vdW-DF-C09 run on Sr₂TiSnO₆ (space group Fm3̄m, #225) finished: calculated smallest direct gap = 3.183 eV
GGA-PBEsol run on alpha-PbO2-type SnO₂, biaxially strained by -2% in the (010) plane finished: calculated smallest direct gap = 1.425 eV; vs experiment: SnO2 (Pbcn): band gap 3.74 eV (film, optical transmission)
GW (G0W0 from PBE) run on hexagonal LiO (space group P6₃/mmc, #194) (remark: doubtful: the pseudopotential, basis or grid may have caused an error) finished: calculated smallest direct gap = 5.323 eV; vs experiment: optical gap 3.0 eV (powder, 295 K, UV/Vis diffuse reflectance)
optB88-vdW run on Al2YN3 (space group Immm) finished: calculated smallest direct gap = 1.993 eV
PBE0@PBE run on NbO₂ (space group I4₁/a, #88) finished: calculated smallest direct gap = 1.892 eV
HSE06@PBE run on SnSiGeO₆ (space group P1, #1), -4.5% (001) biaxial strain, out-of-plane dimension fixed finished: calculated smallest direct gap = 5.081 eV
HSE06@PBE run on BaSrHf₂O₆ (space group Fm3̄m, #225), biaxially strained by +1% in the (111) plane finished: calculated smallest direct gap = 5.244 eV
HSE06@PBE run on InBN₂ (space group Pmm2, #25) finished: calculated smallest direct gap = 1.272 eV
HSE06@PBE run on NaAgCl₂ (space group P4/mmm, #123) finished: calculated smallest direct gap = 4.642 eV
HSE06@PBE run on SnSe, sheet finished: calculated smallest direct gap = 1.333 eV
rVV10 run on WMoTe4 (space group Pmmn), +0.75% uniaxial strain along [001] finished: calculated smallest direct gap = 0.837 eV
r²SCAN run on bixbyite In₂O₃ finished: calculated smallest direct gap = 1.626 eV; vs experiment: band gap 2.61 eV